Calculated properties

Cs4Cu4TeSe3 (space group Cm, #8) was studied in hybrid DFT (HSE06), where its volume per atom equals 39 Å3/atom.
Within DFT (r2SCAN), Sc3ZnAl2 (space group P4/mmm, #123) (+3% equibiaxial strain in (110), other strain components zero) is found to have a mean NN distance of 2.928 Å, a d_min(Zn–first shell) of 2.890 Å and a longest Zn–neighbour distance in the first coordination sphere of 2.947 Å.
YFe2Si2 (space group I4/mmm) was studied in DFT (r2SCAN), where its C33 equals 224.2 GPa, its C44 equals 94.05 GPa, its Poisson's ratio (Hill) equals 0.241, its vL (polycrystal) equals 6.886 km s⁻¹, its polycrystalline shear wave velocity equals 4.021 km s⁻¹ and its Debye temperature derived from elastic moduli equals 541.4 K.
Within hybrid DFT (HSE06), YBiO4 (space group I4_1/amd, #141) is found to have a calculated smallest direct gap of 2.546 eV.
HfTiAg (space group P4/nmm, #129) was studied in hybrid DFT (HSE06) (remark: without LO-TO splitting), where its highest phonon wavenumber at q = 0 (without LO–TO splitting) equals 306 cm-1.
Lu2BiAsO8 (space group C2, #5) (using the Lu2BiSbO8 cell parameters) was studied in DFT (PBEsol) (remark: doubtful), where its direction-averaged optical dielectric constant equals 5.367 and its mean long-wavelength refractive index equals 2.317.
HfTiIr2Zn2Ga2 (space group P-4m2) was studied in hybrid DFT (HSE06), where its formation energy per atom equals -0.6 eV atom⁻¹.
Cu2NiCo (space group P4/mmm) was studied in r²SCAN-L, where its volume per atom equals 11 Å3/atom.
Within DFT (PBEsol), HfGaSe (space group P4/nmm, #129) is found to have an electrical resistivity at 300 K of 26 μΩ-cm.
Within DFT (r2SCAN), TiZrSeTe3 (space group P3m1) (on the lattice of TiMoSeTe3) is found to have a density of states within about 0.2 eV of the Fermi energy of 0.382 states/eV per atom.
RbFeSe2 (space group C2/c, #15) (ε_biax = +1.6% in the (010) plane) was studied in DFT (LDA), where its highest spin moment of any atom equals 2.935 μB. Measurements on unstrained RbFeSe2 (C2/c) find an ordered moment of 2.66 μB (powder, for Fe, neutron diffraction).
Within PBEsol+D3(BJ), CsIF6 (cesium hexafluoroiodate(V)) (space group R-3m, #166) is found to have a C33 of 22.16 GPa, a C44 of 6.05 GPa, a Poisson's ratio (Hill) of 0.322, a vL (polycrystal) of 2.493 km s⁻¹, a polycrystalline shear wave velocity of 1.277 km s⁻¹ and a Debye temperature derived from elastic moduli of 158.8 K.